{"compound": "Al2O3: the α-Al2O3(0001) surface with 1 F, 1 O and 1 H added, structure 7c530d", "method": "DFT-r2SCAN", "energy change from the start [eV]": -1.64}
{"compound": "(11-20) NaF surface", "space_group": "No. 194", "method": "DFT-r2SCAN", "surface energy per unit area [J/m2]": 0.68}
{"compound": "SnSb2Te4", "space_group": "No. 166", "method": "r2SCAN+rVV10", "barrier height for layer gliding [meV/Å^2]": 2.60}
{"compound": "KRaBaPt", "space_group": "No. 156", "method": "r2SCAN+rVV10", "remark": "metallic, and in good metals electrons carry most of the heat", "average sound velocity vm [km s⁻¹]": 1.01, "max. P-wave velocity VP over all directions [km s⁻¹]": 2.35, "speed of the slowest acoustic mode in its slowest direction [km s⁻¹]": 0.62, "characteristic acoustic impedance of the polycrystalline material [MRayl]": 8.7, "amorphous limit of the lattice thermal conductivity at 300 K from the Cahill model [W m⁻¹ K⁻¹]": 0.15}
{"compound": "(001) LaCuBiSb surface", "space_group": "No. 129", "method": "learned potential, on a structure that it relaxed and DFT didn't", "H adsorption energy from a machine-learned potential (geometry optimized with that potential, not DFT) [eV]": -0.18, "E_ads of CH3 (MLIP energy and geometry, no DFT relaxation) [eV]": 0.49, "adsorption energy difference (H minus CH3) from a machine-learning interatomic potential at its own optimized geometry without DFT reoptimization [eV]": -0.67}
{"compound": "(100) CuPdO2 surface", "space_group": "No. 47", "method": "DFT-r2SCAN", "surface energy per unit area [J/m2]": 1.02}
{"compound": "Sr4P6N12S", "space_group": "No. 217", "method": "DFT-r2SCAN", "magnetic moment per atom [μB/atom]": 0.00}
{"compound": "Re2Ir2B5", "space_group": "No. 194", "method": "DFT-r2SCAN", "average volume per atom [Å³/atom]": 10.1}
{"compound": "wurtsalt ZnZrN2", "space_group": "No. 156", "method": "HSE06+D3", "calculated lowest direct bandgap [eV]": 3.98, "theoretical density [g cm⁻³]": 6.44, "decomposition energy ΔEd (compound minus competing phases) [meV/atom]": -40}
{"compound": "phosphorus in germanium (001) strained by +1% and exposed to selenium at Δμ = −0.1 eV", "method": "Our DFT code (LDA)", "surface energy γ [J/m2]": 0.548, "avg. surface stress [N/m]": 1.23, "distance from a phase boundary [eV]": 0.52, "energy of segregation [eV]": -0.171}
{"compound": "Mg-doped Al (dilute limit, +0.6 GPa, 220 °C)", "method": "PBEsol barriers and modes in the five-frequency model", "remark": "positive pressure is hydrostatic tension", "log10 of the solute diffusion coefficient in cm²/s": -14.52}
{"compound": "LuCuS2", "space_group": "P3m1", "method": "DFT-HSE06", "calculated energy gap [eV]": 2.41}
{"compound": "rock-salt ZrSe", "space_group": "Fm-3m", "system": "(311) surface", "method": "DFT-r2SCAN", "surface energy per unit area [J/m2]": 0.10}
{"compound": "Si(O)–O–Si dimer terminated by H2N (left) and OH (right) under −1% strain", "method": "VASP (PBE, initial state)", "N 1s core-level shift [eV]": 0.07, "2p core-level shift (CLS) of the left silicon atom [eV]": 0.82}
{"compound": "Ba3Ir2Ga", "space_group": "Cm", "method": "DFT-r2SCAN", "theoretical density [g cm⁻³]": 6.49, "E_coh per atom [eV per atom]": 4.27}
{"compound": "YTiO3I", "space_group": "C2/m", "method": "DFT-r2SCAN", "average volume per atom [Å³/atom]": 19.7}
{"compound": "(001) CaMg2PdSi surface", "space_group": "No. 139", "method": "DFT-r2SCAN", "surface energy per unit area [J/m2]": 0.57}
{"compound": "Si, doped with 10^19.23 cm⁻³ B, grown at 1100 °C", "method": "HSE with exchange set by host (25% Si, 33% Ge)", "log₁₀ of the valence-band hole concentration in cm⁻³": 19.23, "supersaturation in energy terms [eV]": -0.113}
{"compound": "YOBr", "space_group": "No. 129", "method": "DFT-r2SCAN", "r2SCAN-calculated ε_inf": 3.78}
{"compound": "L12 ScIr3", "space_group": "No. 221", "method": "DFT-PBE", "formation energy from the elements [eV per atom]": -0.60}
{"compound": "BN", "space_group": "P-6m2", "method": "HSE06+D3", "average volume per atom [Å³/atom]": 8.8, "lab value": "BN (F-43m): volume 5.91 Å³/atom (diffraction)"}
{"compound": "antiperovskite La3AlN", "method": "DFT-r2SCAN", "theoretical density [g cm⁻³]": 5.73, "decomposition energy ΔEd (compound minus competing phases) [meV/atom]": -65, "E_coh per atom [eV per atom]": 4.92, "DOS at EF [per eV per atom]": 0.46}
{"compound": "Co11Ni12B6", "space_group": "No. 225", "method": "DFT-r2SCAN", "average volume per atom [Å³/atom]": 9.6}
{"compound": "Sr2TiSiO6", "space_group": "No. 225", "method": "r2SCAN+rVV10", "theoretical density [g cm⁻³]": 5.39, "decomposition energy ΔEd (compound minus competing phases) [meV/atom]": 58, "E_coh per atom [eV per atom]": 6.43}